First-principles data

Mn₆AlBSb (space group No. 174) by PBEsol → mean density of states in a window of roughly ±0.2 eV centred on E_F 0.983 states/eV per atom, spin polarisation of the electronic states near the Fermi level 31.65 %, maximum local spin moment 2.458 Bohr magnetons
Ti₂WMoC₄ (space group No. 12) by PET-MAD-S 1.6 (machine-learned potential) (remark: without LO-TO splitting) → maximum zone-center phonon frequency (no LO-TO splitting) 684 cm-1
H₁₂CrN₄Cl₂I (space group No. 12) by PBEsol (remark: doubtful) → m_h* (harmonic average over directions) 3.904 m0
cubic perovskite cesium tin bromide by GW (G₀W₀@PBE) → calculated E_g^dir 1.288 eV
NaBiS2 (space group R-3m), -0.5% biaxial strain in the (0001) plane by PBEsol → calculated E_g^dir 1.557 eV [lab value: NaBiS2 (alloy, Fm-3m): band gap 1.4 eV (nanostructure, optical absorption)]
Lu₂GaAlO₆ (space group No. 8) by PBE → electron effective mass 0.38 m0
YAuO₂ (space group No. 194), biaxially strained by +1.5% in the (0001) plane by HSE06@PBE → calculated electronic band gap 3.54 eV
ordered InP₀.₂As₀.₈ (space group No. 8), biaxially strained by -4.5% in the (001) plane by HSEsol → calculated E_g^dir 0.524 eV
SnBiScSe4, sheet by HSE03 (remark: doubtful) → electron affinity 5.09 eV
Cd3BeS3Se (space group R3m), +1.5% shear strain between [1-100] and [11-20] by mBJ → calculated electronic band gap 2.73 eV
lonsdaleite silicon by LDA → polycrystalline transverse sound velocity 5.138 km/s, Debye temperature from elastic constants 625.8 K [lab value: Si (Fd-3m): transverse speed of sound 5420 m/s (average value), Debye temperature 636 K (calorimetric, near 0 K, from T^3 law)]
Fe₆Co₅Ni (space group No. 65) by EAM (force field) → K_0 177 GPa
ZnSiPAs (space group No. 156) by PET-OMAD-S (machine-learned potential) → K_0 70 GPa
cubic cesium tin iodide (space group No. 221) by PBE → calculated E_g^dir 0.198 eV
Rb₂CrI₆O₁₈ (space group No. 2) by r2SCAN → maximum local spin moment 2.100 Bohr magnetons
Sn₅C₃Ge₂ (space group No. 44) by PET-OMat-S (machine-learned potential) → volume per atom 20.9 Å3/atom
In2Ga3AuSb6 (space group P3m1) by r2SCAN → mean density of states in a window of roughly ±0.4 eV centred on E_F 0.256 states/eV per atom
GaAlAsSb (space group No. 160), uniaxial strain ∥ [0001]: +0.5% by PBE → volume per atom 26.8 Å3/atom
NbReS₄ (space group No. 187) by LDA (VWN) → magnetization M 0.00 μB per atom
SbB₅P₆ (space group No. 8) by PBE → ρ 3.506 g/cm³, mean nearest-neighbour (NN) spacing 1.995 Å, unit-cell edge length a 20.73 Å, b-axis length 3.196 Å, length of lattice vector c 5.306 Å, conventional unit cell angle β 103.0 °
CaCu5-type LaCu₅ by PBE → mean density of states in a window of roughly ±0.2 eV centred on E_F 0.653 states/eV per atom
PrAu₂Cd (space group No. 225), biaxially strained by +0.75% in the (001) plane by r2SCAN (remark: not the ground state) → magnetization M 0.61 μB per atom
Hf₂TiNbN₄ (space group No. 65) by PBEsol → volume per atom 10.7 Å3/atom
ordered Sn₀.₃₇₅Si₀.₆₂₅ (space group No. 8) by LDA → unit-cell edge length a 26.86 Å, b-axis length 4.053 Å, length of lattice vector c 7.186 Å, ρ 4.234 g/cm³, mean nearest-neighbour (NN) spacing 2.457 Å, conventional unit cell angle β 95.11 °
Sc₂TaNbN₄ (space group No. 156), at 7.5 GPa by PET-MAD-S 1.6 (machine-learned potential) → volume per atom 10.5 Å3/atom
ordered ZnS₀.₈Se₀.₂ (space group No. 160), uniaxial strain ∥ [1-100]: +0.5% by PET-OMat-S (machine-learned potential) → volume per atom 20.9 Å3/atom
CaMnF₄ (space group No. 140), biaxially strained by -1.2% in the (001) plane by PBE → volume per atom 13.2 Å3/atom
NbReB (space group No. 69) by PBE → ΔE_f -0.38 eV/atom
ordered W₀.₅Mo₀.₅O₃, isolated sheet by PBE (remark: doubtful) → electron affinity 6.77 eV
ordered WS₀.₅Se₁.₅ (space group No. 156) by rev-vdW-DF2 → ρ 8.850 g/cm³, mean nearest-neighbour (NN) spacing 2.504 Å, unit-cell edge length a 3.268 Å, length of lattice vector c 25.83 Å
Mn₃FeSi₄ (space group No. 146) by PBE → unit-cell edge length a 6.370 Å, length of lattice vector c 7.766 Å, ρ 6.079 g/cm³, mean nearest-neighbour (NN) spacing 2.276 Å, shortest center-to-vertex distance in the Fe coordination polyhedron 2.262 Å, distance from Fe to its farthest first-shell neighbor 2.767 Å
InAlO3 (space group Pm-3m) by PBEsol → mean density of states in a window of roughly ±0.2 eV centred on E_F 0.260 states/eV per atom, Hill shear modulus 89.57 GPa, aggregate Young's modulus Y (VRH) 233.1 GPa, C11 298.5 GPa, C12 143.9 GPa, C44 98.83 GPa